- NaCl-type CuCl: revPBE volume per atom 17.8 Å³ per atom [measured: CuCl (P63mc): volume 21.25 Å³/atom (diffraction)]
- rocksalt LaTe (Fm-3m, No. 225): LDA volume per atom 32.3 Å³ per atom [measured: volume 33.32 Å³/atom (diffraction)]
- MgZnSiO4 (I212121): PBEsol volume per atom 11.3 Å³ per atom
- YNi2Al3 (P6/mmm, No. 191): MS2 (remark: doubtful: it includes the strain energy of another functional's geometry) E_f -0.64 eV per atom
- ScGaO3 (R32, No. 155): LDA E_f -3.01 eV per atom
- Hf2Au (I4/mmm, No. 139), biaxially strained by +4.5% in the (001) plane: WC electronic DOS in a window of about ±0.2 eV centered on the Fermi energy 0.620 states/eV per atom, average vF 3.508 10⁵ m/s, E_strained − E_unstrained 35.08 meV/atom, average in-plane stress (tensile positive) 5.588 GPa
- In3Al5Sb8 (P3m1, No. 156): PBEsol E_f -0.07 eV per atom
- TiO2 (I41/amd, No. 141), lattice fixed to that of HfO2: PBE computed minimum direct band gap 1.966 eV [measured: unstrained TiO2 (anatase, I41/amd): smallest direct gap 3.98 eV (experiment quoted from earlier work)]
- Na2O (Fm-3m, No. 225): r2SCAN softest optical mode frequency at q = 0 (negative if unstable) 245.6 cm⁻¹, average electronic part of the relative permittivity 2.860, zero-frequency electronic refractive index (directional average) 1.691, birefringence Δn (ne − no) 0.000
- t-HfO2, biaxially strained by -2.4% in the (001) plane: PBEsol lattice parameter along the a axis 3.485 Å, lattice constant c 5.204 Å, mass per unit volume 11.06 g/cm^3, mean NN distance 2.051 Å, min. O–1NN distance 2.051 Å, longest O bond length in the first coordination shell 2.602 Å [measured: unstrained HfO2 (phase not stated): density 10.2 g/cm³]
- BaHg2Si2S7 (Pc, No. 7): HSE06@PBE computed Eg 2.92 eV
- InGaSeTe (R3m, No. 160): PBE+D3(BJ) compression modulus 27 GPa
- W5Mo2 (Fmmm, No. 69), +3.6% strain along [010], no Poisson relaxation: vdW-DF2 computed Eg 0.00 eV
- Ga2AlN3 (Imm2, No. 44): PET-OMat-S (machine-learned potential) volume per atom 11.4 Å³ per atom
- MgAg2SiS4 (I-42m, No. 121): PBEsol computed Eg 1.47 eV
- W2MoReS8 (Pmm2, No. 25), biaxially strained by +0.75% in the (010) plane: PBE+D3(BJ) longest S bond length in the first coordination shell 2.440 Å
- FeCo3PdNi3 (P-4m2): PW91 electronic DOS in a window of about ±0.2 eV centered on the Fermi energy 1.108 states/eV per atom, spin polarisation of the electronic states near the Fermi level -69.10 %, highest spin magnetic moment among all atomic sites 2.611 μ_B
- SnCdS2 (P4/mmm): PBEsol Debye temperature from elastic constants 278.9 K
- Cu2ClF (P4/mmm): PBEsol electronic DOS in a window of about ±0.2 eV centered on the Fermi energy 0.137 states/eV per atom, C11 76.10 GPa, C12 67.16 GPa, C13 77.25 GPa, C33 189.8 GPa, C44 -0.63 GPa
- CsGaOS (Pmm2, No. 25): PBEsol mass per unit volume 4.539 g/cm^3, mean NN distance 2.247 Å, lattice parameter along the a axis 3.376 Å, cell length b 3.818 Å, lattice constant c 7.114 Å, average S-site bond length (2 nearest neighbors) 2.286 Å
- PbHf3O4H6 (Fm-3m, No. 225), at 12 gigapascals: PBE0@PBE computed minimum direct band gap 3.521 eV
- ScB4Al3N8 (Pm, No. 6): PET-OMAD-S+D3(BJ) (machine-learned potential) G_VRH 105.2 GPa, Young's modulus (Voigt–Reuss–Hill average) 273.5 GPa, polycrystalline Poisson's ratio ν (Hill average) 0.300, polycrystalline longitudinal sound velocity 10.40 km/s, transverse elastic wave velocity in the polycrystal 5.552 km/s, Debye temperature from elastic constants 902.8 K
- Cu3PSb (P-6m2), at 5 GPa: revPBE+D3(BJ) computed Eg 0.00 eV
- AlIn5As6 (Cm, No. 8), ε_[010] = +1%, uniaxial: PBEsol E_strained − E_unstrained 0.481 meV/atom, uniaxial stress σ (positive in tension) 0.701 GPa
- Na2PtO3 (Fddd, No. 70), biaxially strained by -3% in the (001) plane: PBEsol computed Eg 1.41 eV
- TaW2MoN4 (P3m1, No. 156), biaxially strained by +1.2% in the (0001) plane: PBEsol electronic DOS in a window of about ±0.2 eV centered on the Fermi energy 0.711 states/eV per atom, E_strained − E_unstrained 2.664 meV/atom, average in-plane stress (tensile positive) 3.273 GPa
- bcc Ni: PBE magnetic moment 0.59 μB/atom [measured: Ni (bcc, Im-3m): saturation moment per atom 0.52 μB (film under 3.5 nm thick on GaAs(001))]
- LiYZr2O6 (Amm2, No. 38): PBE electron effective mass m* 0.56 mₑ
- CdZnGa4O8 (F-43m, No. 216): PBEsol compression modulus 178 GPa
- BaMnZn2 (P4/mmm, No. 123), FM spin arrangement: PBE lattice parameter along the a axis 3.412 Å, lattice constant c 7.559 Å, mass per unit volume 6.096 g/cm^3, mean NN distance 2.832 Å
- SrC2N2S2 (C2/c, No. 15), ε_[010] = -2.4%, uniaxial: HSEsol computed Eg 4.78 eV
- HfZrGeSiO8 (I-4, No. 82), ε_[001] = -2.4%, uniaxial: PET-MAD-S 1.6 (machine-learned potential) E_strained − E_unstrained 5.152 meV/atom, uniaxial stress σ (positive in tension) -7.031 GPa